Calculated properties

calcium lanthanum selenide CaLa2Se4 [I-42d] | r2SCAN+rVV10 | lattice thermal conductivity κ_a at room temperature from r2SCAN BTE calculations: 1.49 W/m·K | phonon thermal conductivity along b at room temperature from r²SCAN Boltzmann transport calculations: 1.49 W/m·K | phonon thermal conductivity along the c axis at room temperature from r2SCAN Boltzmann transport calculations: 1.54 W/m·K | phonon mean free path at 50% cumulative lattice thermal conductivity at room temperature (BTE, r2SCAN): 12.7 nm | isotopically pure average lattice thermal conductivity at room temperature (r2SCAN, BTE): 1.52 W/m·K | fractional four-phonon contribution to the inverse lifetime of heat-carrying phonons at room temperature from Boltzmann transport theory at the r2SCAN level: 9.0 %
CrF3 [R-3c] | r2SCAN | site magnetic moment (max.): 2.38 Bohr magnetons | volume magnetization μ_0M: 0.00 T | energy of the lowest non-ferromagnetic order relative to the ferromagnetic state: -13 meV per magnetic atom [measured: ordered moment 3 μB (rhombohedral VF3 type, for Cr, neutron diffraction)]
rhombohedral Bi2Te3 [R-3m] | r2SCAN+rVV10 | average volume per atom: 35.5 Å3/atom [measured: volume 33.87 Å³/atom (diffraction)]
gallium tin selenide Ga4SnSe8 [R3m] | HSEsol | net magnetization: 0.00 μ_B/atom
Ti6Si2B [P-62m] | r2SCAN | average volume per atom: 14.6 Å3/atom [measured: volume 14.86 Å³/atom (diffraction)]
TlCr(SO4)2 [C2/m] | r2SCAN+U | modulus of rigidity: 23 GPa | Young's modulus E: 58 GPa
CuZnW2O8 [P-1] | HSE06 | computed minimum direct energy gap: 3.45 eV | computed fundamental gap including spin–orbit effects: 3.33 eV
titanium cobalt germanide TiCo6Ge6 [P6/mmm] | r2SCAN (remark: the magnetic order is undecided) | site magnetic moment (max.): 0.57 Bohr magnetons | volume magnetization μ_0M: 0.00 T | Fermi-level spin polarization magnitude: 0.00 % | energy of the lowest non-ferromagnetic order relative to the ferromagnetic state: -2 meV per magnetic atom
Ag2CdSiTeSe3 [Cm] | HSE06 | computed minimum direct energy gap: 1.26 eV
rhombohedral CaUO4 | PBEsol with ACBN0's U's | average p-shell U value of the most electronegative anion from the ACBN0 functional: 6.7 eV
Al4GeSb2Te [I-42m] | r2SCAN+rVV10 | net magnetization: 0.00 μ_B/atom
scandium sulfide Sc3S4 [I4/mmm] | r2SCAN with the coupling to phonons | γ (r2SCAN, with SOC correction if any): 5.45 mJ/(mol K²)
HfCuSiAs [P4/nmm], (111) surface | r2SCAN | surface formation energy: 1.52 J m-2
CuPt-ordered GaAlAs2 [R3m], (01-18) surface | r2SCAN+rVV10 | surface formation energy: 0.92 J m-2
cadmium zinc telluride CdZnTe2 [I-42d], carriers: electrons | PBEsol, with the gap widened to HSE06's | electronic part of the relative permittivity after widening the bandgap to that of HSE06: 7.4 | static dielectric constant ε_0 with a scissor correction to the HSE06 gap: 10.3
platinum zinc germanide PtZnGe [F-43m] | r2SCAN | min. mode Gruneisen parameter at Γ (wavenumbers over 50 cm⁻¹): 2.18 | −∂ln ω/∂ln V of the highest-frequency phonon at Γ: 2.55 | pressure derivative of the highest zone-centre vibrational frequency: 3.25 cm⁻¹ per GPa | highest Γ-point phonon frequency without LO–TO splitting: 170 cm^-1 | pressure coefficient of the highest-frequency Raman mode: 3.25 cm⁻¹ per GPa | hydrostatic bulk modulus: 133 GPa
CdPo (110) surface [F-43m] | r2SCAN | ionization potential (IP): 5.05 eV
copper zinc germanide Cu5Zn2Ge [I4/mmm] | r2SCAN | theoretical density: 8.72 g cm⁻³ | energy relative to competing phases: 38 meV atom⁻¹ | cohesive energy: 3.32 eV/atom | DOS at E_F: 0.24 per eV per atom
La-Fe-Al compound LaFeAl4 [Pmma] | r2SCAN | bulk modulus: 80 GPa
Sc-Ga compound Sc11Ga10 [I4/mmm] | r2SCAN | modulus of rigidity: 38 GPa | Young's modulus E: 99 GPa
CsCuAu2S2 [C2/m] | Boltzmann equation in the hybrid HSE06 | phonon ⟨Γ/ω⟩ at room temperature (HSE06, BTE): 9.00 %
lutetium gallium oxide LuGaO3 [P63cm], temperature: 300 | HSE06 | lattice thermal cond. κ_latt ∥ c (T = 300 K, HSE06, Boltzmann eq.): 15.55 W/m·K
L21 Cu2ZrAl | r2SCAN with the coupling to phonons | electronic specific heat coefficient γ calculated with r2SCAN: 3.96 mJ/(mol K²)
platinum germanide Pt2Ge [I4/mmm] | r2SCAN | computed VBM–CBM gap: 0.00 eV